Simulation summary

| formula | symmetry | system | method | remark | result | expt. |
|---|---|---|---|---|---|---|
| Mn4FeAl2O | P-3m1 | - | PBEsol+SOC | - | total magnetic moment per atom 0.97 μ_B/atom | - |
| Pd₅Ru | C2/m, No. 12 | - | PBEsol | - | cell volume per atom 14.3 A^3/atom | - |
| Cu₂LiY₂ | P4/mbm, No. 127 | at 8 GPa | HISS | doubtful | density of states N(E) averaged over approximately E_F ± 0.2 eV 0.631 states/eV per atom | - |
| ordered Mg₀.₆Cd₀.₄S₀.₄Te₀.₆ | Cm, No. 8 | - | r2SCAN | - | cell volume per atom 29.6 A^3/atom | - |
| HgS₃Sn₂ | I4/mmm, No. 139 | - | LDA | - | lowest zone-center optical phonon frequency (negative if imaginary) 35.16 1/cm | - |
| B₂Ru₃Y | P6/mmm, No. 191 | - | MACE-MPA-0 (machine-learned potential) | - | cell volume per atom 13.3 A^3/atom | volume = 13.13 Å³/atom (diffraction) |
| Ca2Au5Al2 | P4/mmm | -0.5% biaxial strain in the (100) plane | PBEsol | - | E_strained − E_unstrained 0.355 meV/atom; average in-plane normal stress (+ tensile, − compressive) -0.603 GPa | - |
| CoNbRu₃Ti₃ | Amm2, No. 38 | - | PBEsol+DMFT | - | largest local d moment surviving at long times in the paramagnet 0.807 μ_B; largest instantaneous d-shell moment m_inst 1.728 μ_B; quasiparticle mass enhancement 1.734 | - |
| B₃GaN₂P₂ | - | two-dimensional crystal | N12-SX | - | computed lowest direct bandgap 3.195 eV | - |
| ordered Hf₀.₂₅Zr₀.₂₅Ti₀.₅O₂ | Cm, No. 8 | - | PBEsol | - | electron effective mass m* 0.83 m0 | - |
| Ag₄MgTi | Cmmm, No. 65 | +1.5% uniaxial strain along [100], other dimensions held | EAM (force field) | - | E_strained − E_unstrained 2.024 meV/atom; longitudinal stress in uniaxial tension (+) or compression (−) 2.318 GPa | - |
| Al₇CoCu₄ | Cmm2, No. 35 | - | EAM (force field) | - | cell volume per atom 15.3 A^3/atom | - |
| Al₅Ga₂P₇ | R3m, No. 160 | +1% uniaxial strain along [11-20] | HSE06 | - | computed lowest direct bandgap 2.919 eV; E_strained − E_unstrained 0.809 meV/atom; longitudinal stress in uniaxial tension (+) or compression (−) 1.411 GPa | - |
| Sb₂Te₃ | - | two-dimensional crystal | PBE0@PBE | - | valence band maximum below the vacuum level 5.41 eV | - |
| As₂Ga₂In₅Sb₅ | R3m, No. 160 | at 1 GPa | PBEsol | - | density of states N(E) averaged over approximately E_F ± 0.4 eV 0.065 states/eV per atom | - |
| Cd₅HgS₃Se₂Te | Cm, No. 8 | -2.4% biaxial strain in the (001) plane | B1WC | - | computed lowest direct bandgap 0.921 eV | - |
| SSiZr | P4/nmm, No. 129 | -3% biaxial strain in the (110) plane | vdW-DF | - | E_strained − E_unstrained 29.08 meV/atom; average in-plane normal stress (+ tensile, − compressive) -9.346 GPa | - |
| Bi₄SiTe₇ | P3̄m1, No. 164 | - | rev-vdW-DF2 | - | computed bandgap 0.37 eV | - |
| MgNa₂Se₄Sn | I4̄, No. 82 | - | LDA | - | electron effective mass m* 0.23 m0 | - |
| AlCu₄Sc₅ | P4/mmm, No. 123 | +3% uniaxial strain along [100] | HISS | - | computed bandgap 0.00 eV | - |
| CoFe₆Ni₃Pt₂ | P4mm, No. 99 | - | PBEsol | - | total magnetic moment per atom 1.71 μ_B/atom | - |
| Nb3Cr5 | Im-3m | - | PBEsol | - | cell volume per atom 13.6 A^3/atom | - |
| ordered Hg₀.₂Zn₀.₈S₀.₂Se₀.₈ | I4̄m2, No. 119 | - | Stillinger-Weber (force field) | - | lowest zone-center optical phonon frequency (negative if imaginary) 47.46 1/cm | - |
| Ba2MnSe4 | Fmmm | -3% uniaxial strain along [100] | r2SCAN | not the ground state; doubtful: the average over energy may be far from the value at the Fermi level itself, and can even change the other way | density of states N(E) averaged over approximately E_F ± 0.4 eV 0.645 states/eV per atom | - |